Calculated properties

Compound & Symmetry & Functional & Volume [Å³ per atom] & expt. \\
\hline
Au-Pt-Zn compound AuPt$_2$Zn & I$\bar{4}$m2, #119 & SG4 & 15.1 & - \\
Y-Ga-Al compound Y$_2$GaAl & Fm$\bar{3}$m, #225 & GGA-PBEsol & 22.3 & - \\
Al$_2$Ge$_2$O$_7$ & C2/m, #12 & HSE & 10.7 & Al2Ge2O7 (C2/c): volume = 11.39 Å³/atom (diffraction) \\
Sr2Pt3Cu & R-3m & PET-OMat-S (machine-learned potential) & 19.9 & - \\